First-principles data

Formula & Space group & Case & Functional & Remark & Calculated band gap [eV] & measured \\
\hline
palladium thiophosphate (Pd₃P₂S₈) & P3̄m1, #164 & nanosheet, 3-layer-thick film & PBE+D3(BJ) & - & 1.51 & Pd3P2S8 (P-3m1): optical gap 2.57 eV (nanostructure, 2 layers, UV-Vis absorption onset) \\
trirutile iron tellurate & - & - & DFT (PBEsol) & - & 0.00 & - \\
lithium aluminate (LiAlO₂) & P4₁2₁2, #92 & (001) face, 7.8 Å thick film & DFT (PBEsol) & - & 3.76 & - \\
VMn7N2 & P4/mmm & - & DFT (r2SCAN) & doubtful & 0.00 & - \\
TiMoAlC & P3̄m1, #164 & (112̄0) face, 4.5 Å thick film & DFT (PBEsol) & - & 0.00 & - \\
3C-SiC & F-43m & (110) surface, 13.9 Å film, hydrogen-capped & DFT (PBE) & - & 1.68 & bulk SiC (β (cubic, 3C), F-43m): band gap 2.3 eV \\
ordered In₀.₅Ga₀.₅Se & R3m, #160 & nanosheet, 4-layer-thick film & PBE+D3(BJ) & - & 0.55 & - \\
Li₂RuSb₂ & Cmcm, #63 & (010) face, 21.0 Å thick film & DFT (LDA) & - & 0.00 & - \\